First-principles data

FePS3 (C2/m) by BEEF-vdW (remark: without LO-TO splitting) -> top optical phonon 552 cm-1; vs experimental value: highest zone-centre phonon = 580 cm⁻¹ (at room temperature, by Raman scattering, on a single crystal)
zinc-blende AlP (F-43m) by r²SCAN0 (remark: without LO-TO splitting) -> top optical phonon 449 cm-1; vs experimental value: zone-centre TO phonon = 439.4 cm⁻¹ (zincblende, single crystal)
cubic BAs (F-43m) by RPBE (remark: without LO-TO splitting) -> top optical phonon 670 cm-1; vs experimental value: highest zone-centre phonon = 698 cm⁻¹ (zinc blende, single crystal, 294 K, Raman spectroscopy)
olivine-type lithium nickel phosphate by BLYP (remark: without LO-TO splitting) -> top optical phonon 1052 cm-1
KNb3O8 (Cmcm) by r²SCAN, harmonic (remark: without LO-TO splitting) -> top optical phonon 993 cm-1
ferroelectric strontium bismuth niobium oxide by rev-vdW-DF2 (remark: without LO-TO splitting) -> top optical phonon 860 cm-1
hexagonal magnesium diboride by HSE06+D3 (remark: without LO-TO splitting) -> top optical phonon 752 cm-1
B3 aluminium arsenide by vdW-DF-cx (remark: without LO-TO splitting) -> top optical phonon 352 cm-1; vs experimental value: highest zone-centre phonon = 363 cm⁻¹ (zinc blende, Raman)
LiV3O8 (P21/m) by r²SCAN+rVV10 (remark: without LO-TO splitting) -> top optical phonon 1065 cm-1
LaVO4 (P21/c) by optB88-vdW (remark: without LO-TO splitting) -> top optical phonon 873 cm-1; vs experimental value: highest zone-centre phonon = 882 cm⁻¹ (single crystal, polarized Raman)
cubic magnesium monoxide (Fm-3m, no. 225) by PET-OMat, harmonic, on a structure that the potential relaxed and DFT didn't (remark: without LO-TO splitting) -> top optical phonon 370 cm-1; vs experimental value: highest zone-centre phonon = 396.5 cm⁻¹ (rocksalt, single crystal, 295 K, infrared reflectance)
Cs2SO4 (Pnma) by revPBE+D3 (remark: without LO-TO splitting) -> top optical phonon 1083 cm-1
Ca12Al14O33 (I-4) by BLYP (remark: without LO-TO splitting) -> top optical phonon 881 cm-1
trigonal dilithium hexafluorozirconate (P-31m, no. 162) by revPBE (remark: without LO-TO splitting) -> top optical phonon 541 cm-1
tetragonal sodium tetrathiophosphate (P-42_1c, no. 114) by revPBE (remark: without LO-TO splitting) -> top optical phonon 534 cm-1; vs experimental value: highest zone-centre phonon = 570 cm⁻¹ (powder, 100 K, Raman)
tarapacaite (dipotassium chromate) by PBE+U (remark: without LO-TO splitting) -> top optical phonon 930 cm-1
KV4O10 (Cmcm) by PBEsol (remark: without LO-TO splitting) -> top optical phonon 1058 cm-1
beta-dimagnesium silicide by PET-OMAD, harmonic, on a structure that the potential relaxed and DFT didn't (remark: without LO-TO splitting) -> top optical phonon 279 cm-1; vs experimental value: highest zone-centre phonon = 266.9 cm⁻¹ (300 K, infrared-active TO mode)
rock-salt silver monobromide (Fm-3m, no. 225) by r²SCANh (remark: without LO-TO splitting) -> top optical phonon 81 cm-1; vs experimental value: highest zone-centre phonon = 85 cm⁻¹ (25 K, far-infrared reflection)
Ta2AlC MAX phase by LAK (remark: without LO-TO splitting) -> top optical phonon 667 cm-1
parascandolaite (potassium trifluoromagnesate) by HSEsol (remark: without LO-TO splitting) -> top optical phonon 477 cm-1; vs experimental value: highest zone-centre phonon = 498 cm⁻¹ (cubic perovskite, highest of three infrared-active f1u modes, infrared absorption)
SrFe2As2 (I4/mmm) by LAK (remark: without LO-TO splitting) -> top optical phonon 245 cm-1; vs experimental value: highest zone-centre phonon = 264 cm⁻¹ (tetragonal ThCr2Si2 type, 300 K, polarized Raman scattering)
NaCl-type thulium(II) telluride, 4f electrons in the valence by LDA (remark: without LO-TO splitting) -> top optical phonon 139 cm-1; vs experimental value: zone-centre TO phonon = 115 cm⁻¹ (IR reflectivity)
rock-salt columbium carbide (Fm-3m, no. 225) by optB88-vdW (remark: without LO-TO splitting) -> top optical phonon 513 cm-1; vs experimental value: zone-centre TO phonon = 17 THz (zone-centre optical mode, TO and LO not distinguished)